Computed values

crystal  space group  functional  remark  computed bandgap energy [eV]  experiment
cubic Zn4B6O12Se  I-43m  HSE06 hybrid DFT  -  6.2  band gap 4.42 eV (optical)
trigonal AlFe2Dy  P-3m1  r2SCAN meta-GGA  4f levels left out  0.0  -
trigonal ZnGeTeO6  P312  HSE06 hybrid DFT  -  4.0  -
tetragonal holmium(III) arsenate  I41/a  HSE06 hybrid DFT  4f levels left out  6.1  -
tetragonal In2CuPSe2  I-4m2  HSE06 hybrid DFT  -  0.8  -
monoclinic ZnBi4O9  P2/c  HSE06 hybrid DFT  -  2.6  -
cubic ordered In0.25Al0.75P  P-43m  DD-r2SCANH with spin-orbit coupling  -  2.6  -
cubic In6PtGe2O9  Fm-3m  DD-r2SCANH with spin-orbit coupling  -  3.0  -
rhombohedral Th3CeO8  R-3m  HSE06 hybrid DFT  -  3.5  -
CaTi2SnO6  Pmc21  HSE06 hybrid DFT  -  2.5  -
Cu2CdSiS4  Pmn21  an optimally tuned hybrid with spin-orbit coupling  -  2.6  optical gap 2.52 eV (at an unstated temperature, by diffuse reflectance spectroscopy)
tetragonal Ga4GeSb2Te  I-42m  r2SCAN+rVV10  -  0.5  -
tetragonal Hg2CuBS4  I-4  r2SCANh  -  1.1  -
Li5ScO4  Pbca  r2SCAN meta-GGA  -  5.3  -
rhombohedral yttrium cyanamide  R-3c  HSE06 hybrid DFT  -  5.2  -
mullite-type Ga4Bi2O9  -  r2SCANh  -  4.2  band gap 2.75 eV (powder)
orthorhombic PdAg2O2  Immm  HSE06 hybrid DFT  -  1.1  -
TmN  Fm-3m  HSE06 hybrid DFT  4f levels left out  1.0  -
La10Sn4O3  I4/mmm  DFT (PBEsol)  -  0.0  -
orthorhombic Cu3AsSe2S2  Pmn21  HSE06 hybrid DFT  -  0.6  -
orthorhombic silicon monotelluride  Cmc21  r2SCAN+D4  -  0.7  SiTe (amorphous): optical gap 1.24 eV (mobility edge to mobility edge transition, pump-probe reflectivity)
γ-diindium trisulfide  P-3m1  HSE06+D3  -  1.3  In2S3 (γ, P-3m1): optical gap 1.44 eV (300 K, Sb-doped, absorption)
monoclinic Zn3Li2F8  C2/m  r2SCAN meta-GGA  -  5.1  -
tetragonal MoIn2O6  P42/mnm  an optimally tuned hybrid with spin-orbit coupling  -  2.6  -
tetragonal copper aluminium ditelluride  I-42d  DD-RSH-CAM with spin-orbit coupling  -  2.3  band gap 2.06 eV (approximate)
tetragonal Ba3OTe2  P4/nmm  r2SCAN meta-GGA  -  0.6  -
trigonal NbTiLaO6  P312  HSE06 hybrid DFT  -  5.0  -
Y2NiB10  Pbam  r2SCAN meta-GGA  -  0.0  -
orthorhombic ErO4N  Aem2  DD-r2SCANH  4f levels left out  6.5  -
monoclinic Cu2Ba2O3  C2/m  DD-r2SCANH with spin-orbit coupling  -  4.4  -
monoclinic diantimony tritelluride  C2/m  r2SCAN+D4  -  0.4  Sb2Te3 (tetradymite, R-3m): band gap 0.3 eV (298 K)
monoclinic Mo2Sc5  C2/m  r2SCAN meta-GGA  -  0.0  -